rev-vdW-DF2 predicts that BiCa2Sb2 (space group Immm) (-1.2% isotropic strain within the (100) plane) has a lowest zone-center optical phonon frequency (negative if imaginary) of 40.01 1/cm.

In the lab, CaGaN (P4/nmm) shows a volume of 16.05 Å³/atom (diffraction). HISS predicts that CaGaN (space group P42/mmc) has a volume per atom of 17 Å^3/atom.

Stillinger-Weber (force field) gives Zn6CdTe7 (space group R3m) a bulk modulus of 50 GPa.

hybrid DFT (HSE06) gives Cd2MgGe3As6 (space group C2) a calculated E_g of 0.0 eV.

DFT (PBEsol) predicts that HgPbS2 (space group P-4m2) (remark: without LO-TO splitting) has a highest Γ-point phonon frequency of 251 1/cm.

Stillinger-Weber (force field) predicts that ordered Cd0.25Hg0.5Zn0.25S (space group Cm) (uniaxial strain ∥ [100]: -1%) (remark: without LO-TO splitting) has a highest Γ-point phonon frequency of 427 1/cm.

DFT (r2SCAN) gives LaVO4 (space group I41/a) (at 1.5 GPa) a lattice constant a of 5.182 Å, a c lattice constant of 11.90 Å, a crystal density of 5.277 g/cm³ and an average nearest-neighbor distance of 1.848 Å.

DFT (r2SCAN) predicts that NbTaBa2O7 (space group Cm) has an average nearest-neighbor distance around Ba (CN = 6) of 2.679 Å.

Experimentally, NbAs (I41md) has a bulk modulus of 179.6 GPa (tetragonal, powder, 300 K, high-pressure XRD). DFT (PBEsol) predicts that NbAs (niobium monoarsenide) (space group I4_1md) has a bulk modulus of 178 GPa.

In the lab, unstrained In0.8Ga0.2As (alloy, F-43m) shows a highest zone-centre phonon of 250 cm⁻¹ (far-infrared reflectivity). PET-OMAD-S (machine-learned potential) predicts that ordered In0.8Ga0.2As (space group Imm2) (uniaxial strain ∥ [100]: -3%) (remark: without LO-TO splitting) has a highest Γ-point phonon frequency of 243 1/cm.

DD-RSH-CAM gives InNH2 (space group P3m1) a calculated E_g of 3.9 eV.

DFT (r2SCAN) predicts that NiYAs (space group P6_3/mmc) has an electronic density of states near the Fermi level (within about 0.2 eV) of 0.426 states/eV per atom.